{"formula": "Bi12SnO20", "sg": "I23", "xc": "r2SCAN", "net magnetic moment μ [Bohr magnetons per atom]": 0.00}
{"formula": "BiAuO2", "sg": "R-3m", "xc": "r2SCAN", "ρ_calc [g/cc]": 9.87, "energy relative to competing phases [meV per atom]": 140, "atomization energy per atom [eV/atom]": 3.57}
{"formula": "Ti2SiC MAX phase", "xc": "PBEsol", "ρ_calc [g/cc]": 4.48, "energy relative to competing phases [meV per atom]": 15, "density of states at the Fermi energy [per eV per atom]": 0.38}
{"formula": "Ta8Nb3W2(-211) surface", "sg": "P-1", "xc": "r2SCAN", "E_vac − EF [eV]": 4.77}
{"formula": "fluorite-type strontium fluoride", "xc": "HSE06", "calculated smallest direct band-gap energy Eg,dir [eV]": 9.12, "bandgap calculated with spin–orbit coupling (SOC) [eV]": 9.02}
{"formula": "MnCo7", "sg": "Fm-3m", "xc": "r2SCAN", "rms group velocity of electrons at the Fermi energy [10⁵ m/s]": 4.57, "a-axis plasma energy ħω_p [eV]": 5.98, "plasma frequency for light polarized along b [eV]": 5.98, "ħω_p,c [eV]": 5.98}
{"formula": "GdPdIn", "sg": "Pnma", "xc": "r2SCAN", "shear modulus [GPa]": 26, "elastic modulus [GPa]": 72}
{"formula": "HfZrC2", "sg": "P4/mmm", "case": "(110) surface", "xc": "r2SCAN", "r2SCAN Ead(CO) [eV]": -1.55}
{"formula": "PtAgBi2(0001) surface", "sg": "P-3m1", "xc": "r2SCAN", "E_surf [J/m2]": 0.67}
{"formula": "strontium pyroantimonate", "sg": "Imma", "xc": "HSE06", "calculated smallest direct band-gap energy Eg,dir [eV]": 3.67}
{"formula": "BaMgO2", "sg": "R-3m", "xc": "r2SCAN", "shear modulus [GPa]": 29, "elastic modulus [GPa]": 79}
{"formula": "K2NiF4-type dicalcium silicate", "sg": "I4/mmm", "case": "native oxygen interstitial (O(i))", "xc": "r2SCAN, against HSE06's band edges", "donor energy level below the bottom of the conduction band [eV]": 5.39, "acceptor charge transition level referenced to the VBM [eV]": 3.05, "trap depth of the deepest defect level, relative to the nearest band edge [eV]": 3.05}
{"formula": "rutile SnO2", "sg": "P42/mnm", "xc": "G0W0 with the Wannier-Mott model (from r2SCAN)", "remark": "with the binding by the Wannier-Mott model", "calculated optical bandgap at the G0W0/BSE level [eV]": 3.16, "lowest direct exciton energy (G0W0+BSE) [eV]": 3.16, "measured": "band gap = 3.6 eV (300 K, optical)"}
{"formula": "NiIr16Si15", "sg": "Cm", "xc": "r2SCAN", "remark": "the magnetic order is undecided", "largest atomic magnetic moment [μ_B]": 0.93, "volume magnetization μ0M [T]": 0.03, "unsigned degree of spin polarisation at EF [%]": 15, "min(E_non-FM) − EFM [meV per magnetic atom]": 4}
{"formula": "Cu2MgSiSeS3", "sg": "Cm", "xc": "an optimally tuned hybrid (PBE-based, with a spin-orbit correction)", "min. direct gap minus Eg (optimally tuned hybrid DFT) [eV]": 0.00}
{"formula": "HoSbO4", "sg": "P-1", "xc": "r2SCAN", "ρ_calc [g/cc]": 7.83, "energy relative to competing phases [meV per atom]": -85}
{"formula": "Hg3Zn2TeSe4", "sg": "Imm2", "xc": "r2SCAN+rVV10", "net magnetic moment μ [Bohr magnetons per atom]": 0.00}
{"formula": "Cd3UO6(010) surface", "sg": "P21/c", "xc": "r2SCAN", "IP [eV]": 6.68}
{"formula": "LaCuGe2", "sg": "Cmcm", "xc": "r2SCAN+rVV10", "heat of formation [eV/atom]": -0.70}
{"formula": "BaNd2Cr2O7", "sg": "I4/mmm", "xc": "r2SCAN", "equilibrium crystal shape (ECS) elongation": 1, "Wulff shape flatness": 1.2, "area fraction of the dominant facet family in the Wulff shape [%]": 47, "weighted surface energy of the Wulff shape [J/m2]": 1.31, "formation energy E_f of 5 nm NPs [eV/atom]": -2.967, "sphericity of the equilibrium crystal shape": 0.90}
{"formula": "YB12", "sg": "Fm-3m", "xc": "r2SCAN", "shear modulus [GPa]": 213, "elastic modulus [GPa]": 484}
{"formula": "Pb3TiO5", "sg": "Pnma", "xc": "r2SCAN", "ρ_calc [g/cc]": 7.79, "energy relative to competing phases [meV per atom]": 153, "atomization energy per atom [eV/atom]": 4.85}
{"formula": "La4Co3O9", "sg": "Pnma", "xc": "r2SCAN+U", "heat of formation [eV/atom]": -2.80}
{"formula": "ErMn2Ge2(001) surface", "sg": "I4/mmm", "xc": "r2SCAN+rVV10", "E_surf [J/m2]": 1.46}